{"compound": "chromium tetraboride", "space_group": "Immm", "system": "+1.6% equibiaxial strain in (001)", "method": "vdW-DF3-opt1", "volume [Å3/atom]": 7.6, "experimental value": "unstrained CrB4 (Immm): volume 7.45 Å³/atom (diffraction)"}
{"compound": "ordered Mg0.8Zn0.2S0.8Te0.2", "space_group": "Imm2", "method": "HSE06", "volume [Å3/atom]": 24.0}
{"compound": "calcium peroxide", "space_group": "Cmcm", "method": "PBEsol", "volume [Å3/atom]": 13.9}
{"compound": "tetraarsenic triselenide", "space_group": "R-3m", "system": "at a pressure of 3 GPa", "method": "vdW-DF3-opt1", "volume [Å3/atom]": 21.2}
{"compound": "ordered Nb0.4Ta0.6", "space_group": "C2/m", "method": "r2SCAN", "volume [Å3/atom]": 18.0}
{"compound": "barium antimonate", "space_group": "P4/mmm", "method": "r2SCAN", "volume [Å3/atom]": 14.0, "experimental value": "BaSb2O6 (P-31m): volume 15.59 Å³/atom (294 K, diffraction)"}
{"compound": "ordered W0.25Mo0.75", "space_group": "Immm", "method": "HSE06", "volume [Å3/atom]": 15.5}
{"compound": "Ca3Cd2Cu2As4", "space_group": "P-3m1", "system": "-1.5% biaxial strain in the (11-20) plane", "method": "PBEsol", "volume [Å3/atom]": 20.5}